Simulation summary

compound; space group; system; functional; remark; result; observed
AgIn; P3m1; -; DFT (PBEsol); -; "Drude plasma energy (mean over directions) 8.082 eV; Drude plasma energy (in the basal plane) 8.068 eV; Drude plasma energy (along c) 8.111 eV; resistivity times mean free path, ρλ (mean over directions) 9.349 10⁻¹⁶ Ω m²; resistivity times mean free path, ρλ (in the basal plane) 9.258 10⁻¹⁶ Ω m²; resistivity times mean free path, ρλ (along c) 9.539 10⁻¹⁶ Ω m²"; -
rhombohedral magnesium metagermanate; R-3c, no. 167; -; PET-MAD-S 1.6 (machine-learned potential); -; volume 10.9 Å³/atom; MgGeO3 (C2/c): volume 10.88 Å³/atom (293 K, diffraction)
gallium arsenide; -; -; DFT (PBEsol); without LO-TO splitting; highest zone-center phonon 263 cm-1; highest zone-centre phonon 268.2 cm⁻¹ (far-infrared ellipsometry)
tetragonal GaAl2P3; I-4m2, no. 119; +1.6% uniaxial strain parallel to [001]; GFN1-xTB (tight binding); -; "energy relative to the unstrained cell 1.176 meV/atom; uniaxial stress, positive in tension 1.103 GPa"; -
MoSi2-type Ti2Pd; I4/mmm; +1.5% biaxial strain in the (001) plane; DFT (PBEsol); -; "resistivity times mean free path, ρλ (in the basal plane) 10.02 10⁻¹⁶ Ω m²; resistivity times mean free path, ρλ (along c) 14.86 10⁻¹⁶ Ω m²; energy relative to the unstrained cell 4.218 meV/atom; mean in-plane stress, positive in tension 2.984 GPa"; -
rhombohedral TiSiC2; R3m, no. 160; under biaxial strain of -0.75% in the (0001) plane; MACE-MPA-0 (machine-learned potential); -; volume 11.7 Å³/atom; -
SrCaGa8; Cmmm; -; DFT (PBEsol); -; calculated band gap 0.00 eV; -
β-mercury sulfide; F-43m, no. 216; -; PET-OMAD-S (machine-learned potential); -; "shear modulus (Hill average) 14.14 GPa; Young's modulus (Hill average) 39.27 GPa; elastic constant C11 67.61 GPa; elastic constant C12 53.82 GPa; elastic constant C44 22.79 GPa; highest zone-centre vibration of the computed cell 269.2 cm⁻¹"; C11 81.3 GPa (cubic), C12 62.2 GPa (β, 300 K), C44 26.4 GPa (cubic)